tetragonal Hg₄CdS₅ in I4̄
functional: Stillinger-Weber (force field)
shear modulus (Hill average): 27.21 GPa
Young's modulus (Hill average): 71.89 GPa
elastic constant C11: 98.81 GPa
elastic constant C12: 48.93 GPa
elastic constant C13: 53.10 GPa
elastic constant C33: 94.74 GPa

orthorhombic ZnSr₂Sb₂ in Cmc2₁
functional: PBEsol
shear modulus (Hill average): 20.45 GPa
Young's modulus (Hill average): 51.74 GPa
Poisson's ratio (Hill average): 0.265
longitudinal speed of sound in a polycrystal: 3.520 km/s
transverse speed of sound in a polycrystal: 1.991 km/s
measured: ZnSr2Sb2 (P63/mmc): longitudinal speed of sound 3.767 km/s (polycrystal, 295 K, ultrasonic pulse), transverse speed of sound 2.174 km/s (polycrystal, 295 K, ultrasonic pulse)

Cu2Ag6In in Immm
functional: SevenNet-l3i5 (machine-learned potential)
shear modulus (Hill average): 16.61 GPa
Young's modulus (Hill average): 46.96 GPa
Poisson's ratio (Hill average): 0.414
longitudinal speed of sound in a polycrystal: 3.437 km/s
transverse speed of sound in a polycrystal: 1.319 km/s
elastic Debye temperature: 172.6 K

triclinic Cd₂NiC₁₀N₄O₈H₁₄Cl₄ in P1̄
functional: PBEsol
shear modulus (Hill average): 8.92 GPa
Young's modulus (Hill average): 23.39 GPa
largest spin moment on one atom: 1.569 μB
Poisson's ratio (Hill average): 0.311
longitudinal speed of sound in a polycrystal: 3.693 km/s
transverse speed of sound in a polycrystal: 1.932 km/s

YIn2BiTe4 in P2/m
functional: PBEsol
remark: doubtful: differences from other cells or methods may come from unequal k-meshes, smearings or other settings
shear modulus (Hill average): 20.04 GPa
Young's modulus (Hill average): 50.48 GPa

Fe6C3N2 in R-3m, on the lattice of Al6C3N2
functional: MACE-MPA-0 (machine-learned potential)
shear modulus (Hill average): 14.49 GPa
Young's modulus (Hill average): 41.34 GPa
elastic constant C11: 115.6 GPa
elastic constant C12: 99.41 GPa
elastic constant C13: 81.01 GPa
elastic constant C33: 97.79 GPa

ceria (cerium dioxide) in Fm3̄m
functional: r2SCAN
shear modulus (Hill average): 78.19 GPa
Young's modulus (Hill average): 206.5 GPa
elastic constant C11: 363.9 GPa
elastic constant C12: 105.5 GPa
elastic constant C44: 55.19 GPa
measured: shear modulus 82.7 GPa (cubic fluorite, ceramic, ultrasonic shear sound speed and XRD density), Young's modulus 249 GPa (fluorite, polycrystal, 298 K), C11 403 GPa (Brillouin scattering), C12 105 GPa (Brillouin scattering), C44 60 GPa (Brillouin scattering)

cubic Pd₃Ir in Pm3̄m
functional: r2SCAN
shear modulus (Hill average): 90.75 GPa
Young's modulus (Hill average): 240.8 GPa
elastic constant C11: 313.0 GPa
elastic constant C12: 191.4 GPa
elastic constant C44: 118.7 GPa
Poisson's ratio (Hill average): 0.327

trigonal Ag₂Mg₂Sr₃P₄ in P3̄m1
functional: PET-MAD-S 1.6 (machine-learned potential)
shear modulus (Hill average): 40.57 GPa
Young's modulus (Hill average): 98.24 GPa
elastic constant C11: 124.3 GPa
elastic constant C12: 33.50 GPa
elastic constant C13: 28.71 GPa
elastic constant C33: 87.04 GPa

triclinic Sc₂TeSe in P1
functional: SevenNet-l3i5 (machine-learned potential)
shear modulus (Hill average): 31.70 GPa
Young's modulus (Hill average): 83.24 GPa
highest zone-centre vibration of the computed cell: 218.9 cm⁻¹
energy relative to the R3m order with 40% unlike pairs: 31.11 meV/atom
Poisson's ratio (Hill average): 0.313
longitudinal speed of sound in a polycrystal: 4.686 km/s

monoclinic Ag₃Au₈ in C2/m
functional: EAM (force field)
shear modulus (Hill average): 31.99 GPa
Young's modulus (Hill average): 89.77 GPa
Poisson's ratio (Hill average): 0.403
longitudinal speed of sound in a polycrystal: 3.398 km/s
transverse speed of sound in a polycrystal: 1.369 km/s
elastic Debye temperature: 180.2 K

tetragonal Pt₅Mn₄ in I4/mmm
functional: PET-OMat-S (machine-learned potential)
remark: not the ground state
shear modulus (Hill average): 52.31 GPa
Young's modulus (Hill average): 140.0 GPa
elastic constant C11: 203.1 GPa
elastic constant C12: 112.3 GPa
elastic constant C13: 116.4 GPa
elastic constant C33: 200.4 GPa

orthorhombic Pt₆Ti₂HfMg₃ in Cmmm
functional: MACE-MPA-0 (machine-learned potential)
remark: doubtful: it relaxed to a cell whose proportions differ from the given one's by over 8%
shear modulus (Hill average): 36.34 GPa
Young's modulus (Hill average): 98.50 GPa
Poisson's ratio (Hill average): 0.355
longitudinal speed of sound in a polycrystal: 3.552 km/s
transverse speed of sound in a polycrystal: 1.683 km/s
elastic Debye temperature: 222.1 K

ErSnO in P4/nmm
functional: MACE-MPA-0 (machine-learned potential)
shear modulus (Hill average): 25.90 GPa
Young's modulus (Hill average): 68.98 GPa
elastic constant C11: 108.5 GPa
elastic constant C12: 44.08 GPa
elastic constant C13: 43.41 GPa
elastic constant C33: 138.6 GPa

tetragonal PbNiFe₂ in P4/mmm
functional: r2SCAN
remark: doubtful
shear modulus (Hill average): 40.64 GPa
Young's modulus (Hill average): 110.5 GPa
Poisson's ratio (Hill average): 0.359

cubic Zr₂Sc₂O₇ in Fd3̄m
functional: SevenNet-l3i5 (machine-learned potential)
shear modulus (Hill average): 70.64 GPa
Young's modulus (Hill average): 184.6 GPa
elastic constant C11: 309.3 GPa
elastic constant C12: 83.49 GPa
elastic constant C44: 51.12 GPa
Poisson's ratio (Hill average): 0.306

cubic SnLi₃ in Fm3̄m
functional: PET-OMat-S (machine-learned potential)
shear modulus (Hill average): 19.72 GPa
Young's modulus (Hill average): 48.12 GPa
elastic constant C11: 39.14 GPa
elastic constant C12: 23.43 GPa
elastic constant C44: 35.86 GPa
Poisson's ratio (Hill average): 0.220

trigonal PtSn₃S₈ in P3̄m1
functional: PET-MAD-S 1.6+D3(BJ) (machine-learned potential)
shear modulus (Hill average): 25.99 GPa
Young's modulus (Hill average): 65.20 GPa
elastic constant C11: 146.1 GPa
elastic constant C12: 46.87 GPa
elastic constant C13: 16.53 GPa
elastic constant C33: 38.66 GPa

hexagonal PdCo₇ in P6̄m2
functional: MACE-MPA-0 (machine-learned potential)
shear modulus (Hill average): 87.42 GPa
Young's modulus (Hill average): 227.6 GPa
elastic constant C11: 321.1 GPa
elastic constant C12: 138.8 GPa
elastic constant C13: 110.7 GPa
elastic constant C33: 360.7 GPa

rhombohedral W₅Al₂ in R3̄m
functional: EAM (force field)
shear modulus (Hill average): 92.79 GPa
Young's modulus (Hill average): 245.0 GPa
elastic constant C11: 356.4 GPa
elastic constant C12: 162.1 GPa
elastic constant C13: 157.3 GPa
elastic constant C33: 377.4 GPa

TiGaPt10P2 in I4/mmm
functional: PET-MAD-S 1.6 (machine-learned potential)
shear modulus (Hill average): 63.50 GPa
Young's modulus (Hill average): 172.3 GPa
elastic constant C11: 323.1 GPa
elastic constant C12: 125.5 GPa
elastic constant C13: 149.1 GPa
elastic constant C33: 306.7 GPa

NaAlAsH in P63mc
functional: PBEsol
shear modulus (Hill average): 25.11 GPa
Young's modulus (Hill average): 61.47 GPa
elastic constant C11: 98.42 GPa
elastic constant C12: 30.57 GPa
elastic constant C13: 17.41 GPa

cubic NiP₂ (nickel diphosphide) in Pa3̄, with the lattice vectors of PtP₂
functional: PET-MAD-S 1.6 (machine-learned potential)
shear modulus (Hill average): 65.78 GPa
Young's modulus (Hill average): 142.7 GPa
elastic constant C11: 174.8 GPa
elastic constant C12: -1.43 GPa
elastic constant C44: 54.00 GPa
Poisson's ratio (Hill average): 0.085

hexagonal Ni₇V in P6̄m2, with the lattice vectors of HfNi₇
functional: MACE-MPA-0 (machine-learned potential)
shear modulus (Hill average): 69.12 GPa
Young's modulus (Hill average): 177.8 GPa
elastic constant C11: 250.1 GPa
elastic constant C12: 99.15 GPa
elastic constant C13: 73.02 GPa
elastic constant C33: 257.2 GPa